Crystal, Symmetry, System, Theory, Result, experiment
Ag5Pb2O6, "P-1, triclinic", -, DFT (r2SCAN), mean atomic volume 15.9 Å^3/atom, Ag5Pb2O6 (P-31m): volume = 15.13 Å³/atom (diffraction)
Sn2Ge5Te2I10, "P-3m1, trigonal", -, r²SCAN+rVV10, magnetization M 0.00 μB per atom, -
RbTaCl6, "C2/c, monoclinic", -, r²SCAN+rVV10, magnetization M 0.00 μB per atom, -
Cs2PdCl4, P4/mmm, -, HSEsol, calculated VBM–CBM gap 3.45 eV, -
Rb2LiLaBr6, Fm-3m, -, hybrid DFT (HSE06), calculated VBM–CBM gap 5.29 eV, -
NiAs-type MnSe, P63/mmc, "double counting: following, kelvin: 600", "PBEsol+DMFT at 600 K with no U on the anions, paramagnetic", "DMFT bandgap Eg in the PM phase 2.0 eV; DMFT long-time local moment along one axis in the paramagnetic state, maximum over sites 4.7 Bohr magnetons; highest DMFT-calculated instantaneous local moment along the quantization axis 4.76 Bohr magnetons", "MnSe (NaCl type, Fm-3m): band gap = 2.5 eV"
V3AsSe3, "P63/m, hexagonal", -, DFT (r2SCAN), calculated VBM–CBM gap 0.00 eV, -
KYBe2F8, "I-4m2, tetragonal", -, hybrid DFT (HSE06), calculated VBM–CBM gap 10.09 eV, -
BiMgF7, "C2/c, monoclinic", -, DFT (r2SCAN), calculated VBM–CBM gap 2.28 eV, -
Li8La2Mg9, "R-3m, rhombohedral", -, DFT (r2SCAN), magnetization M 0.00 μB per atom, -
CuMnTeO6, "P42nm, tetragonal", -, hybrid DFT (HSE06), maximum magnetic moment on an individual atom 2.64 Bohr magnetons; μ0M 0.25 T, -
TiTaO4, "Cmmm, orthorhombic", -, r²SCAN+U, D_calc 7.07 g/cc, -